Calculated properties

Within r2SCAN meta-GGA, spinel CdY₂Se₄ is found to have an atomic volume of 28.9 Å³ per atom.
Within DFT (PBE), Al₄BP₅ (space group Cm) is found to have an atomic volume of 18.8 Å³ per atom.
When In (I4/mmm) is measured, the volume is 25.49 Å³/atom (diffraction). Within DFT (PBE), body-centered tetragonal indium is found to have an atomic volume of 27.4 Å³ per atom.
Si₂GeO₆ (space group C2) was studied in rigid-ion Morse (force field), where its atomic volume equals 13.7 Å³ per atom.
Measurements on Ag (Fm-3m) find a volume of 16.87 Å³/atom (diffraction). Within r2SCAN meta-GGA, Ag (space group R-3m) is found to have an atomic volume of 17.3 Å³ per atom.
Experimentally, Y2O3 (Ia-3) has a volume of 14.89 Å³/atom (diffraction). Within SevenNet-l3i5 (machine-learned potential), Y₂O₃ (yttrium oxide) (space group R-3c) is found to have an atomic volume of 15.0 Å³ per atom.
Within DFT (PBE), Ge₃CSi₄O₁₆ (space group C2) is found to have an atomic volume of 14.0 Å³ per atom.
Within PET-OMat-S (machine-learned potential), Mn₂SiGe (space group P2₁) is found to have an atomic volume of 12.6 Å³ per atom.
Within DFT (PBE), zinc-blende GaSb (space group F-43m) is found to have an atomic volume of 30.0 Å³ per atom.
Measurements on PbLi3KO4 (P-1) find a volume of 12.34 Å³/atom (diffraction). PbLi₃KO₄ (space group P-1) was studied in r2SCAN+rVV10, where its atomic volume equals 12.1 Å³ per atom.
TiGe₂SiO₈ (space group Pmmn) was studied in r2SCAN meta-GGA, where its atomic volume equals 9.2 Å³ per atom.
Within DFT (PBE), Ti₄CN₃ (space group R-3m) is found to have an atomic volume of 9.7 Å³ per atom.